DFT-r2SCAN run on Sc2TiAs3 (scandium titanium arsenide) [I4/mmm] finished: G = 65.7 GPa, elastic modulus = 162 GPa, Poisson ratio = 0.23, theoretical density = 5.19 g cm⁻³, hydrostatic bulk modulus = 99.3 GPa, elastic anisotropy (universal index) = 0.53
r2SCAN+rVV10 run on PbTe [Pm-3m] finished: G = 12.8 GPa, elastic modulus = 35.3 GPa, Poisson ratio = 0.37, theoretical density = 8.95 g cm⁻³, hydrostatic bulk modulus = 46.5 GPa, elastic anisotropy (universal index) = 0.09; vs experiment: bulk modulus = 38.1 GPa (8-coordinate, high-pressure phase); PbTe (Fm-3m): shear modulus = 22.6 GPa, Young's modulus = 58 GPa, Poisson's ratio = 0.28 (300 K, from measured sound speeds, ultrasonic pulse-echo); PbTe (rock-salt, Fm-3m): density = 8.22 g/cm³
DFT-r2SCAN run on BaSr2In6O12 (barium strontium indium oxide) [P-6] finished: G = 64.5 GPa, elastic modulus = 168 GPa, Poisson ratio = 0.30, theoretical density = 6.91 g cm⁻³, hydrostatic bulk modulus = 142 GPa, elastic anisotropy (universal index) = 0.10
DFT-r2SCAN run on MgTi2Ir2CuGa2 [P-4m2] finished: G = 50.6 GPa, elastic modulus = 138 GPa, Poisson ratio = 0.37, theoretical density = 10.2 g cm⁻³, hydrostatic bulk modulus = 175 GPa, elastic anisotropy (universal index) = 4.3
r2SCAN+rVV10 run on SbPO4 [P2_1/m] finished: G = 24.9 GPa, elastic modulus = 63.4 GPa, Poisson ratio = 0.27, theoretical density = 4.46 g cm⁻³, hydrostatic bulk modulus = 39.8 GPa, elastic anisotropy (universal index) = 4.1; vs experiment: density = 4.45 g/cm³ (X-ray density), bulk modulus = 36 GPa (monoclinic layered, 300 K, high-pressure powder XRD)
r2SCAN+rVV10 run on Ca6RhTe2 (calcium rhodium telluride) [P-62m] finished: G = 22.7 GPa, elastic modulus = 56.4 GPa, Poisson ratio = 0.24, theoretical density = 3.73 g cm⁻³, hydrostatic bulk modulus = 36.6 GPa, elastic anisotropy (universal index) = 0.26
r2SCAN+rVV10 run on Y2ZnSb (yttrium zinc antimonide) [Amm2] finished: G = 46.1 GPa, elastic modulus = 114 GPa, Poisson ratio = 0.24, theoretical density = 6.04 g cm⁻³, hydrostatic bulk modulus = 73.4 GPa, elastic anisotropy (universal index) = 0.76
DFT-r2SCAN run on Zr-Fe-Ir-Al compound ZrFeIrAl [F-43m] finished: G = 117 GPa, elastic modulus = 296 GPa, Poisson ratio = 0.26, theoretical density = 10.3 g cm⁻³, hydrostatic bulk modulus = 206 GPa, elastic anisotropy (universal index) = 0.01
DFT-r2SCAN run on Mn-Ag-Au compound MnAg2Au6 [C2/m] finished: G = 30.8 GPa, elastic modulus = 85.8 GPa, Poisson ratio = 0.39, theoretical density = 15.6 g cm⁻³, hydrostatic bulk modulus = 135 GPa, elastic anisotropy (universal index) = 0.91
DFT-r2SCAN run on Sc-Mg-Pd-Ga compound Sc4MgPdGa2 [R-3m] finished: G = 43.8 GPa, elastic modulus = 112 GPa, Poisson ratio = 0.28, theoretical density = 4.84 g cm⁻³, hydrostatic bulk modulus = 83.0 GPa, elastic anisotropy (universal index) = 0.52
DFT-r2SCAN run on Hf4GaSi [P4/mcc] finished: G = 92.4 GPa, elastic modulus = 226 GPa, Poisson ratio = 0.22, theoretical density = 11.8 g cm⁻³, hydrostatic bulk modulus = 136 GPa, elastic anisotropy (universal index) = 0.13
DFT-r2SCAN run on La-Ni-In compound La3Ni2In7 [Cmmm] finished: G = 31.0 GPa, elastic modulus = 80.7 GPa, Poisson ratio = 0.30, theoretical density = 7.43 g cm⁻³, hydrostatic bulk modulus = 68.3 GPa, elastic anisotropy (universal index) = 0.45
r2SCAN+U run on TiTaV2O6 (titanium tantalum vanadium oxide) [P1] finished: G = 75.3 GPa, elastic modulus = 199 GPa, Poisson ratio = 0.32, theoretical density = 6.42 g cm⁻³, hydrostatic bulk modulus = 183 GPa, elastic anisotropy (universal index) = 0.40
DFT-r2SCAN run on Mg-Cu-Au compound MgCu2Au2 [C2/m] finished: G = 34.7 GPa, elastic modulus = 95.4 GPa, Poisson ratio = 0.37, theoretical density = 12 g cm⁻³, hydrostatic bulk modulus = 125 GPa, elastic anisotropy (universal index) = 2.4
DFT-r2SCAN run on EuFe2Si2 (europium iron silicide) [I4/mmm] finished: G = 64.7 GPa, elastic modulus = 157 GPa, Poisson ratio = 0.21, theoretical density = 6.51 g cm⁻³, hydrostatic bulk modulus = 90.7 GPa, elastic anisotropy (universal index) = 0.32
DFT-r2SCAN run on Y2Ni2GeSi [P-6m2] finished: G = 40.3 GPa, elastic modulus = 107 GPa, Poisson ratio = 0.33, theoretical density = 5.95 g cm⁻³, hydrostatic bulk modulus = 97.5 GPa, elastic anisotropy (universal index) = 1.2
DFT-r2SCAN run on Mg2Pd4GaSn [R-3m] finished: G = 46.0 GPa, elastic modulus = 123 GPa, Poisson ratio = 0.34, theoretical density = 8.70 g cm⁻³, hydrostatic bulk modulus = 129 GPa, elastic anisotropy (universal index) = 1.1
DFT-r2SCAN run on Mg3MoN3 [Cmcm] finished: G = 56.6 GPa, elastic modulus = 136 GPa, Poisson ratio = 0.20, theoretical density = 4.19 g cm⁻³, hydrostatic bulk modulus = 44.1 GPa, elastic anisotropy (universal index) = 6.6
DFT-r2SCAN run on RbGaCr2O8 (rubidium gallium chromium oxide) [C2/m] finished: G = 20.5 GPa, elastic modulus = 50.5 GPa, Poisson ratio = 0.23, theoretical density = 3.44 g cm⁻³, hydrostatic bulk modulus = 24.2 GPa, elastic anisotropy (universal index) = 2.0
DFT-r2SCAN run on RbZn2(BO3)Br2 [R32] finished: G = 13.0 GPa, elastic modulus = 34.8 GPa, Poisson ratio = 0.34, theoretical density = 3.42 g cm⁻³, hydrostatic bulk modulus = 30.0 GPa, elastic anisotropy (universal index) = 3.6
r2SCAN+U run on Sr2LaCoMnO7 [Cm] finished: G = 79.8 GPa, elastic modulus = 203 GPa, Poisson ratio = 0.28, theoretical density = 6.06 g cm⁻³, hydrostatic bulk modulus = 151 GPa, elastic anisotropy (universal index) = 0.13
r2SCAN+rVV10 run on C7H6CoN4 [C2/c] finished: G = 5.3 GPa, elastic modulus = 14.7 GPa, Poisson ratio = 0.38, theoretical density = 1.64 g cm⁻³, hydrostatic bulk modulus = 16.0 GPa, elastic anisotropy (universal index) = 2.3
r2SCAN+rVV10 run on C24H16Cl4Cu2FeN8 [P-1] finished: G = 7.3 GPa, elastic modulus = 19.4 GPa, Poisson ratio = 0.33, theoretical density = 1.98 g cm⁻³, hydrostatic bulk modulus = 16.9 GPa, elastic anisotropy (universal index) = 2.8
DFT-r2SCAN run on Pd-Au-Bi compound Pd2Au3Bi2 [P-1] finished: G = 17.7 GPa, elastic modulus = 49.9 GPa, Poisson ratio = 0.41, theoretical density = 14.2 g cm⁻³, hydrostatic bulk modulus = 88.7 GPa, elastic anisotropy (universal index) = 2.4